CuIrSiS4 (space group Imma), (011) facet, terminated by a half layer of Ir, with Cu beneath, from the bulk band edges; r²SCAN; E_vac − E_CBM: 3.5 eV
Ba2WO5 (space group Pnma), (100) facet, terminated by BaO2 (out of BaWO2), with O, W (out of BaWO2) and BaO beneath, from the bulk band edges; r²SCAN; E_vac − E_CBM: 1.8 eV
ordered ZnSe0.25S0.75 (space group R3m), (11-20) facet, Zn4SeS3-terminated, with Zn4SeS3 beneath, from the bulk band edges; HSE06; E_vac − E_CBM: 3.6 eV
RbCON4H (space group P-1), (001) facet, terminated by 2 N, with RbN beneath, from the bulk band edges; r²SCAN; E_vac − E_CBM: 1.1 eV
LiBa2Cu3O6 (space group Fmmm), (001) facet, terminated by 2 O, with Li beneath, from the bulk band edges; r²SCAN (remark: The ionisation energy lies outside the usual range, so it may be wrong); E_vac − E_CBM: 4.7 eV
Rb2S5 (space group P212121), (011) surface, ending in half a plane of S over Rb2S2, from the bulk band edges; HSE06; E_vac − E_CBM: 2.2 eV
Ba4MnTaO8 (space group Cmmm), (111) facet, O-terminated, with 2 Ba beneath, from the bulk band edges; r2SCAN+U; E_vac − E_CBM: 1.5 eV
dithallium tritelluride (space group C2/c), (001) facet, terminated by a half layer of Te, with Te and Tl beneath, from the bulk band edges; r2SCAN+rVV10; E_vac − E_CBM: 4.1 eV
CuMgVO4 (space group Cmcm), (112) facet, terminated by 2 O, with O beneath, from the bulk band edges; r²SCAN; E_vac − E_CBM: 3.7 eV
ordered Ba0.75Sr0.25MoO4 (space group P1), (01-1) facet, BaSr-terminated, with 2 O beneath, from the bulk band edges; r²SCAN; E_vac − E_CBM: 1.7 eV
Sr3Ga3N5 (space group P-1), (010) facet, N-terminated, with Sr beneath, from the bulk band edges; r²SCAN; E_vac − E_CBM: 1.5 eV
BaVOF4 (space group Fdd2), (100) facet, terminated by OF (out of OF3), with 2 F (out of OF3) and Ba2V2F2 beneath, from the bulk band edges; HSE06; E_vac − E_CBM: 3.3 eV
Sr5Al2As6 (space group Pbam), (010) facet, Sr-terminated, with As beneath, from the bulk band edges; HSE06; E_vac − E_CBM: 1.2 eV
cubic RbCdF3 (space group Pm-3m), (210) surface, ending in half a plane of RbF over CdF2, from the bulk band edges; r²SCAN; E_vac − E_CBM: 2.4 eV
AgCd2GaTe4 (space group I-42m), (110) facet, Te-terminated, with 2 Cd beneath, from the bulk band edges; HSE06; E_vac − E_CBM: 4.2 eV
chalcopyrite cadmium germanium arsenide (space group I-42d), (101) facet, terminated by a half layer of As, with Cd beneath, from the bulk band edges; r2SCAN+rVV10; E_vac − E_CBM: 4.4 eV
dilead molybdate (space group C2/m), (100) facet, O-terminated, with Mo beneath, from the bulk band edges; HSE06; E_vac − E_CBM: 4.2 eV
CaFe2O4-type BaLa2O4, (100) facet, terminated by a half layer of Ba, with O beneath, from the bulk band edges; HSE06; E_vac − E_CBM: -0.3 eV
MgMn2Se3 (space group Immm), (101) facet, MnSe-terminated, with MgSe beneath, from the bulk band edges; HSE06; E_vac − E_CBM: 2.9 eV
Ba2ZrF8 (space group Pnma), (001) surface, ending in F over 2 F, from the bulk band edges; r²SCAN; E_vac − E_CBM: 1.3 eV
Cs3BiO3 (space group P213), (110) surface, ending in O over CsO2, from the bulk band edges; r2SCAN+rVV10; E_vac − E_CBM: 0.6 eV
Cd3Se2S (space group Cc), (13-3) surface, ending in Cd3Se2S over Cd3Se2S, from the bulk band edges; r2SCAN+rVV10; E_vac − E_CBM: 4.9 eV
BaCaGeS4 (space group P21/m), (001) facet, Ba-terminated, with S beneath, from the bulk band edges; r2SCAN+rVV10; E_vac − E_CBM: 0.8 eV
2H-WS2 (space group P63/mmc), (0001) surface, ending in S over W, from the bulk band edges; HSE06; E_vac − E_CBM: 3.9 eV; vs experiment: WS2 (R3m): electron affinity = 3.62 eV (film, 1 layer, inverse photoemission with UPS)
LuBiO3 (space group Pnma), (010) surface, ending in half a plane of BiO over O, from the bulk band edges; r²SCAN; E_vac − E_CBM: 1.6 eV
half-Heusler YPdSb (space group F-43m), (110) surface, ending in YPdSb over YPdSb, from the bulk band edges; HSE06; E_vac − E_CBM: 3.2 eV
Pr3SbO7 (space group Cmcm), (201) facet, terminated by O (out of PrSbO2), with PrO (out of PrO2), O, PrO (out of PrO2) and PrSbO2 beneath, from the bulk band edges; r²SCAN (remark: 4f levels left out); E_vac − E_CBM: 2.8 eV
ZrSe2S (space group P21/m), (100) surface, ending in Se over Zr, from the bulk band edges; HSE06; E_vac − E_CBM: 4.5 eV
low-cristobalite gallium phosphate, (110) facet, GaO-terminated, with O beneath, from the bulk band edges; r²SCAN; E_vac − E_CBM: 3.8 eV
Ga2GeO4 (space group Ama2), (010) facet, terminated by 2 Ga, with 3 O beneath, from the bulk band edges; HSE06; E_vac − E_CBM: 2.2 eV
BaMnSbF (space group P4/nmm), (101) facet, Ba-terminated, with MnF beneath, from the bulk band edges; HSE06; E_vac − E_CBM: 1.3 eV
ordered Hg0.5Zn0.5S (space group P-4m2), (100) facet, ZnS-terminated, with HgS beneath, from the bulk band edges; r²SCAN; E_vac − E_CBM: 4.9 eV